crystal & space group & case & functional & polycrystalline shear wave velocity [km/s] & elastic Debye temperature θD [K] & experiment \\
\hline
ZrWC2 & #25 & - & DFT (PBE) & 3.011 & 440.1 & - \\
gold (Au) & #225 & - & DFT-LDA & 1.111 & 147.6 & transverse speed of sound 1.2 km/s (polycrystal, 295 K), Debye temperature 162 K (0 K, from elastic constants) \\
wurtzite zinc monoxide & - & - & PBE+D3(BJ) & 2.648 & 387.5 & transverse speed of sound 2.95 km/s (zincite), Debye temperature 416 K (wurtzite, calorimetric, low-temperature limit) \\
InBPSb & R3m & - & r2SCAN meta-GGA & 3.052 & 359.9 & - \\
ordered Ge0.125Si0.875 & #121 & - & GFN1-xTB (tight binding) & 4.236 & 498.5 & - \\
CaPbZr2O6 & #38 & - & DFT (PBEsol) & 3.066 & 424.9 & - \\
CsSnI2Br & #74 & chemically ordered, Imma & SevenNet-0+D3(BJ) (machine-learned potential) & 1.350 & 127.1 & - \\
ordered TiSn0.5Ge0.5O4 & #35 & - & DFT (PBEsol) & 4.446 & 672.3 & - \\
Y2AlN3 & Immm & - & r2SCAN meta-GGA & 4.248 & 602.8 & - \\
BaPd2P2 & #139 & I4/mmm before relaxation & rev-vdW-DF2 & 2.495 & 308.7 & - \\
CdAl & #166 & - & DFT-LDA & 1.604 & 204.0 & - \\
Au2FI & #38 & - & PBE+D3(BJ) & 0.848 & 103.3 & - \\